Simulation summary

Q: What does r2SCAN+rVV10 give for CdS (space group P6_3mc, no. 186)?
A: The cell volume per atom is 25.0 Å³/atom.
Experimentally, CdS (F-43m) has a volume of 24.81 Å³/atom (diffraction).